A neutral C vacancy in Hf2Rh6C (space group Fm-3m) (36-atom cell) was studied in mBEEF, where its mean density of states in a window of roughly ±0.4 eV centred on EF equals 0.569 states/eV per atom.
Within r2SCAN, a neutral Nb vacancy defect (Vac_{Nb}) in Nb6PtAl (space group Pm-3, no. 200) (32 atoms per supercell) is found to have a mean density of states in a window of roughly ±0.4 eV centred on EF of 0.999 states/eV per atom.
Within PBEsol, Pd4CuAgSn8 (space group C2/m, no. 12) is found to have a mean density of states in a window of roughly ±0.4 eV centred on EF of 0.382 states/eV per atom and a ΔE_mix vs. R-3m Pd2AgSn4 and R-3m Pd2CuSn4 of 5.530 meV per atom.
Within PBEsol, Nb substituting for Zr in ZrVB4 (space group P6/mmm) (1 in 4) is found to have a reflectance at 589 nm of 46.94 %, an optical constant n at 589 nm of 2.518, an optical extinction coefficient at a wavelength of 589 nm of 2.570, an optical constant n at 193 nm of 2.184 and an optical extinction coefficient at a wavelength of 193 nm of 1.716.
the TaWMo4 (100) surface (space group Cmmm, no. 65) (film thickness 8.9 Å) was studied in r2SCAN, where its calculated bandgap equals 0.0 eV.
The (311) surface of auricupride (AuCu3) (film thickness 4.5 Å) was studied in PBEsol, where its mean density of states in a window of roughly ±0.2 eV centred on EF equals 0.335 states/eV per atom.
The (010) surface of CoAsS (space group Pca21) (11.0 Å film) was studied in r2SCAN, where its electron affinity (EA) equals 4.8 eV.
Within SevenNet-l3i5 (machine-learned potential), Fe incorporated on the Pd sublattice (Fe_{Pd}) in L12 Pd3Sn (site fraction 1/24) is found to have a ΔE_sub of 1.0 eV.
Within HSEsol, S incorporated on the Br sublattice (S_{Br}) (site 2 of 3) in a sheet of AuAlClBr3 (site fraction 1/18) is found to have a calculated max. energy gap near EF of 2.708 eV, a calculated energy of the lowest unoccupied state relative to the highest occupied state of 1.598 eV, a total spin moment per cell of 1 μ_B and a maximum site-projected spin moment of 0.401 μ_B.
Ag incorporated on the vanadium sublattice (Ag_{V}) in spinel Mg2VO4 (site fraction 1/4) was studied in r2SCAN (remark: doubtful), where its ΔE_sub equals 7.1 eV.
Within PBEsol, Cd incorporated on the Mo sublattice (Cd_{Mo}) in majindeite (Mg2Mo3O8) (site fraction 1/6) (remark: doubtful: this method may have relaxed the cell to another structure than the given one) is found to have a ΔE_sub of 3.5 eV.
Within r²SCAN+rVV10, Ga4NP2As (space group Cm, no. 8) is found to have a calculated energy of the lowest unoccupied state relative to the highest occupied state of 0.000 eV.
Within PBEsol, In6Ga (space group C2/m, no. 12) is found to have a mean density of states in a window of roughly ±0.4 eV centred on EF of 0.464 states/eV per atom.
Within r2SCAN, Hg4Zn3Te7 (space group Cm, no. 8) is found to have a lattice parameter along the a axis of 7.797 Å, a b lattice parameter of 4.501 Å and a length of lattice vector c of 26.00 Å.
Within MS-B86bl, a neutral Cu-on-Pt antisite in PtPd6Cu (space group P4/mmm) (32-atom cell, from the pure elements) (remark: doubtful: it includes the strain energy of another functional's geometry) is found to have a formation energy E_f of -0.2 eV.
Fe substituting for Ta in Ta2SnO6 (space group C2/c) (1 in 8) was studied in HSE06 (remark: doubtful), where its calculated max. energy gap near EF equals 0.574 eV.
Li incorporated on the Pd sublattice (Li_{Pd}) (next to 7 Mg, 6 Pd and 1 Sn) in Mg5Pd6Sn (space group P2/m, no. 10) (site fraction 1/12) was studied in WC (remark: doubtful: it includes the strain energy of another functional's geometry), where its ΔE_sub equals 0.8 eV.
Cu substituting for Ir in TiIrCoAl (space group P4mm) (1 in 8) was studied in PBEsol, where its mean density of states in a window of roughly ±0.4 eV centred on EF equals 0.683 states/eV per atom.
Within sX-LDA, a sheet of WSTe (space group Pm) (2 layers) is found to have a calculated minimum direct band gap of 1.346 eV.
Within PBEsol, Y2FeNiGe4 (space group Amm2, no. 38) is found to have a formation energy from the elements of -0.7 eV/atom.
Within optB88-vdW+U, a neutral U vacancy in Cs2U2O7 (space group C2/m) (33-atom cell) (remark: doubtful) is found to have a total spin moment per cell of 1.901 μ_B.
Within PBEsol, a neutral S vacancy defect (Vac_{S}) (site 1 of 5) in Pb3Zn2S5 (space group Cm, no. 8) (30-atom supercell, elemental reference states) is found to have a formation energy E_f of 3.3 eV.
Within PET-MAD-S 1.6 (machine-learned potential), BeZn4S5 (space group R3m, no. 160) is found to have a Voigt–Reuss–Hill shear modulus of 37.77 GPa, a VRH-averaged elastic modulus E of 97.62 GPa, a single-crystal elastic constant C11 of 134.7 GPa, a single-crystal elastic constant C12 of 52.84 GPa, a single-crystal elastic constant C13 of 43.81 GPa and a single-crystal elastic constant C33 of 155.4 GPa.
ordered PbSe0.25Te0.75 (space group Pmmm, no. 47) was studied in r2SCAN, where its lattice parameter along the a axis equals 4.556 Å, its b lattice parameter equals 6.463 Å and its length of lattice vector c equals 9.123 Å.
Within vdW-DF3-opt1, Sc6N5 (space group C2/m, no. 12) (remark: doubtful: it includes the strain energy of another functional's geometry) is found to have a formation energy from the elements of -2.1 eV/atom.
ordered In0.5Ga0.5Se (space group Pmn2_1, no. 31) was studied in PBEsol, where its lattice parameter along the a axis equals 3.971 Å, its b lattice parameter equals 4.489 Å, its length of lattice vector c equals 10.60 Å, its ρ equals 6.019 g/cc, its average nearest-neighbor distance equals 2.526 Å and its average bond length from Ga to its 4 closest atoms equals 2.540 Å.
Within rev-vdW-DF2, an atomically thin sheet of 2H-WS2 (1L) is found to have an electron affinity (EA) of 4.0 eV. Measurements on WS2 (R3m) find an electron affinity of 3.62 eV (film, 1 layer, inverse photoemission with UPS).
Ti3TaC2N2 (space group R-3m, no. 166) was studied in SevenNet-l3i5 (machine-learned potential), where its lowest zone-centre optic mode frequency (negative when imaginary) equals 114.9 cm-1.
Zr incorporated on the Y sublattice (Zr_{Y}) (10-fold site) in Y2NiGe6 (space group Pm, no. 6) (site fraction 1/8) was studied in HSE06, where its mean density of states in a window of roughly ±0.4 eV centred on EF equals 0.206 states/eV per atom.
Within LDA, HfTiAuCu (space group P4mm, no. 99) (remark: doubtful: it includes the strain energy of another functional's geometry) is found to have a formation energy from the elements of -0.3 eV/atom.
Within LDA, MoRuIr6Co4 (space group P-1, no. 2) (remark: doubtful: it includes the strain energy of another functional's geometry) is found to have a ΔE_mix vs. C2/m RuIr3Co2 and C2/m MoIr3Co2 of -18.48 meV per atom.
Within LDA, the MgCuS2 (11-20) surface (space group P3m1, no. 156) (film thickness 5.7 Å) is found to have a mean density of states in a window of roughly ±0.2 eV centred on EF of 0.848 states/eV per atom.